| crystal | symmetry | system | theory | remark | result | lab value |
|---|---|---|---|---|---|---|
| trigonal SrMnTeO$_6$ | P312, trigonal | - | MS-PBEl | - | volume 13.9 Å³/atom | - |
| tetragonal Sc$_5$RhPd$_4$ | P4/mmm, tetragonal | - | MACE-MPA-0 (machine-learned potential) | - | bulk modulus 106 GPa | - |
| Pb2HgSn3S6 | C2/m | - | DFT (r2SCAN) | - | onset of strong absorption (10 per μm) 1.381 eV; reflectance at 589 nm 41.64 %; refractive index at 589 nm 4.210; extinction coefficient at 589 nm 1.308; refractive index at 193 nm 1.014; extinction coefficient at 193 nm 1.848 | - |
| trigonal In$_3$Al$_3$N$_5$Sb | P3m1, trigonal | - | PET-MAD-S 1.6 (machine-learned potential) | - | lowest optical phonon at the zone centre (negative if imaginary) 21.91 cm⁻¹ | - |
| trigonal Ir$_5$Ni$_2$Ge$_4$ | P3m1, trigonal | - | DFT-PBEsol | - | computed band gap 0.00 eV | - |
| LuInCl6 | C2/m | - | PET-MAD-S 1.6+D3(BJ) (machine-learned potential) | - | shear modulus (Hill average) 7.93 GPa; Young's modulus (Hill average) 20.14 GPa; highest zone-centre vibration of the computed cell 278.8 cm⁻¹; energy relative to the C2/c order 0.124 meV/atom; Poisson's ratio (Hill average) 0.270 | - |
| TiMo2Si2C5 | P3m1 | - | hybrid DFT (HSE06) | doubtful: it includes the strain energy of another functional's geometry | formation energy 0.13 eV/atom | - |
| monoclinic CaOF | C2/m, monoclinic | - | DFT-PBEsol | - | bulk modulus 94 GPa | - |
| hexagonal PbHOBr | P6$_3$mc, hexagonal | - | HSE12 | doubtful | hole mass (harmonic mean over directions) 1.567 m_e | - |
| CaCu5-type YCo$_5$ | - | - | PET-OMat-S (machine-learned potential) | - | volume 13.7 Å³/atom | volume = 13.88 Å³/atom (diffraction) |
| trigonal CoPt$_2$Ni$_9$ | P$\bar{3}$m1, trigonal | - | SOGGA11 | - | computed band gap 0.00 eV | - |
| full-Heusler ZrCo$_2$Ga | - | biaxially strained by +1% in the (001) plane | DFT (LDA) | - | density of states within about 0.2 eV of the Fermi level 0.738 states/eV per atom; mean Fermi velocity 2.546 10⁵ m/s; spin polarisation near the Fermi level 20.08 %; largest spin moment on one atom 0.378 μB; magnetocrystalline anisotropy (positive for an easy axis) -0.011 meV/atom; magnetocrystalline anisotropy per volume (positive for an easy axis) -0.140 MJ/m³ | - |
| trigonal In$_2$Al$_4$As$_5$Sb | P3m1, trigonal | biaxially strained by +0.5% in the (0001) plane | DFT (r2SCAN) | - | mean electron effective mass 0.10 m_e | - |
| tetragonal Hf$_2$AuAl | I4/mmm, tetragonal | - | DFT (LDA) | - | formation energy -0.48 eV/atom | - |
| monoclinic ZrPtSi$_3$ | P2/m, monoclinic | same cell size and shape as ZrNiSi$_3$ | r2SCAN+rVV10 | - | density of states within about 0.2 eV of the Fermi level 0.202 states/eV per atom | - |
| tetragonal YSc$_2$As$_3$ | I4/mmm, tetragonal | - | DFT-PBEsol | - | volume 21.2 Å³/atom | - |
| SrO2 | Pnma | +0.8% biaxial strain in the (001) plane | PET-OMat-S (machine-learned potential) | - | volume 17.8 Å³/atom | unstrained SrO2 (I4/mmm): volume = 13.76 Å³/atom (diffraction) |
| hexagonal Ru$_2$Si | P$\bar{6}$2m, hexagonal | - | DFT (LDA) | - | density of states within about 0.2 eV of the Fermi level 1.245 states/eV per atom | - |
| orthorhombic MgP$_2$ | Cmce, orthorhombic | - | SevenNet-l3i5 (machine-learned potential) | - | volume 19.0 Å³/atom | - |
| hexagonal manganese(II) sulfide | P6$_3$mc, hexagonal | - | LDA+SOC | not the ground state | net magnetic moment 2.46 μB/atom | - |
| hexagonal Rh$_3$GaGe$_2$ | P6/mmm, hexagonal | - | DFT-PBEsol | - | bulk modulus 173 GPa | - |
| trigonal YAl$_3$B$_2$N$_6$ | P3m1, trigonal | at 10 gigapascals | PET-MAD-S 1.6 (machine-learned potential) | - | volume 9.6 Å³/atom | - |
| Ge2H8NO2P | P21/c | - | HSE06+D3 | - | mean distance from the Ge site to its first shell of neighbours 1.525 Å | - |
| tetragonal Pb$_4$CdTe$_5$ | I4/mmm, tetragonal | - | DFT-PBEsol | - | formation energy -0.34 eV/atom | - |
| tetragonal Pd$_6$Si | P4/mmm, tetragonal | same cell size and shape as Au$_6$Si | DFT (r2SCAN) | - | density of states within about 0.2 eV of the Fermi level 0.593 states/eV per atom; shear modulus (Hill average) 24.29 GPa; Young's modulus (Hill average) 64.86 GPa; elastic constant C11 96.31 GPa; elastic constant C12 49.19 GPa; elastic constant C13 48.66 GPa | - |
| Ca2Pd3AgGa4 | P-4m2 | - | DFT-PBEsol | - | density of states within about 0.2 eV of the Fermi level 0.495 states/eV per atom | - |
| hexagonal barium sulfide | P6$_3$/mmc, hexagonal | - | hybrid DFT (HSE06) | - | computed band gap 2.85 eV | BaS (rock salt, Fm-3m): band gap = 3.8 eV |
| Gd6As2P3Te | C2/m | - | MACE-MPA-0 (machine-learned potential) | - | lowest optical phonon at the zone centre (negative if imaginary) 60.29 cm⁻¹ | - |
| tetragonal In$_2$O$_2$Te | I4/mmm, tetragonal | - | SevenNet-0 (machine-learned potential) | - | volume 17.8 Å³/atom | - |
| Hf3Au5 | P4/mmm | on the lattice of Ti3Au5 | DFT (r2SCAN) | - | density of states within about 0.2 eV of the Fermi level 0.467 states/eV per atom | - |
| rhombohedral Ta$_3$Sb$_2$ | R$\bar{3}$m, rhombohedral | same cell size and shape as V$_3$Sb$_2$ | DFT (r2SCAN) | - | mean distance to the nearest neighbour 2.733 Å; mean distance from the Ta site to its 11 nearest neighbours 2.781 Å | - |
| rutile ruthenium(IV) oxide | - | biaxially strained by -3% in the (001) plane | DFT (r2SCAN) | - | density of states within about 0.2 eV of the Fermi level 0.465 states/eV per atom; energy relative to the unstrained cell 28.41 meV/atom; mean in-plane stress, positive in tension -15.12 GPa | - |